First-principles data

Calculations on Bi3AsO6 in P-1 with r²SCAN yield a magnetic moment per atom of 0.0 Bohr magnetons per atom.
With r²SCAN, we obtain for Mg9Ge2S8 in R3m a formation energy of -1.4 eV per atom.
With r²SCAN, we obtain for Ti3V2Ge3 in P63/mcm a formation energy of -0.7 eV per atom.
With the study of a defect in HSE06 (with r2SCAN+rVV10's lattice and size correction), we obtain for interstitial H (H_i) in GaSi3Sb in Cc an E_C − E_D (HSE06) of 0.44 eV, a defect acceptor ionization energy E_A − E_V calculated with HSE06 of 0.46 eV, a HSE06 depth of the defect's deepest level from the nearer band edge of 0.44 eV and a H⁺ interstitial formation energy at the valence band edge with respect to gas-phase H2 (HSE06 hybrid functional) of 1.24 eV.
With r²SCAN, we obtain for Mn3VN4 in Pm-3m a shear elastic modulus of 103 GPa and a Young's modulus of 268 GPa.
Calculations on LaCu4Al in Cmmm with r²SCAN yield a volume per atom of 16 Å3/atom.
With r²SCAN, we obtain for Cu3Ga in Pmmn a formation energy of -0.1 eV per atom.
Calculations on Ba2BiAlO6 in P-3m1 with HSE yield a calculated smallest direct band-gap energy E_g,dir of 2.22 eV and a calculated band gap including spin-orbit coupling of 2.27 eV.
Calculations on Na3Ag3As2 in R-3m with the study of doping limits (r2SCAN, against HSE06's band edges) yield an n-type pinning energy below the CBM of -0.16 eV and an E_pin(p-type) − E_VBM of -0.33 eV.
With DD-r2SCANH with spin-orbit coupling, we obtain for chalcopyrite CdSnP2 in I-42d a calculated band gap E_g of 1.3 eV. As measured, it has a band gap of 1.17 eV.
With RPBE, we obtain for TaGe2 (001) in I4/mmm a H adsorption energy (RPBE) of -0.07 eV, a Cl adsorption energy (RPBE) of -0.75 eV and a RPBE adsorption energy difference E_ads(H) − E_ads(Cl) of 0.68 eV.
With r²SCAN, we obtain for LiScPt2 (331) in Fm-3m an E_vac − E_F of 3.9 eV.
Calculations on SnAs7 in R-3m with r2SCAN+rVV10 yield a bulk elastic modulus of 46 GPa.
With r²SCAN, we obtain for CeNiRhAs2 in P4/nmm a formation energy of -1.0 eV per atom.
Calculations on LaBiO in P4/nmm (compare: mixture) with RPBE against the same mixture relaxed again yield an E_RPBE(compound) − E_RPBE(competing-phase mixture) of 30 meV/atom.
With r2SCAN+rVV10, we obtain for VSbO3 in Pnma a maximum magnetic moment on an individual atom of 1.57 μB, a net magnetization of 0.40 T and an energy of the lowest non-ferromagnetic order relative to the ferromagnetic state of 7 meV per magnetic atom.